Computed values

## InAlSb2 (indium aluminum antimonide) in P3m1, no. 156, +2% uniaxial strain along [11-20], other dimensions held
DFT (PBEsol) results
calculated smallest direct gap: 0.263 eV

## laurite (RuS2)
r2SCAN meta-GGA results
calculated smallest direct gap: 1.148 eV
measured: smallest direct gap 1.85 eV

## wurtzite GaN in P6_3mc, no. 186
DFT (PBEsol) results
calculated smallest direct gap: 1.901 eV
measured: band gap 3.4 eV (hexagonal)

## InGaN2 (indium gallium nitride) in P3m1, no. 156
HSEsol results
calculated smallest direct gap: 1.389 eV
measured: In0.5Ga0.5N (alloy, wurtzite, P63mc): band gap 1.75 eV (film, 295 K, optical absorption)

## Pb2SnSe3 (lead tin selenide) in P-3m1, no. 164, on the lattice of Pb2SnS3
LAK results
calculated smallest direct gap: 0.272 eV
measured: Pb2SnSe3 (alloy, Fm-3m): band gap 0.1 eV (film, doped, 2 K, infrared Landau-level magneto-spectroscopy)

## B20 FeSi, +1.6% uniaxial strain along [111], other dimensions held
HSE03 results
remark: doubtful: the step to a band edge, which was taken from another method's bands, may not hold here
calculated smallest direct gap: 1.120 eV
measured: unstrained FeSi (cubic FeSi (B20), P213): smallest direct gap 0.07 eV (single crystal, 7 K, spectroscopic ellipsometry)

## Cs2PdF6 (cesium palladium fluoride) in Fm-3m, no. 225, -2% uniaxial strain along [111]
r2SCAN meta-GGA results
calculated smallest direct gap: 2.785 eV

## cubic TaNaO3, +2% biaxial strain in the (001) plane
HSE06@PBE results
calculated smallest direct gap: 4.797 eV
measured: unstrained TaNaO3 (perovskite, Pnma): band gap 4.0 eV (powder, solid-state synthesis at 850 °C)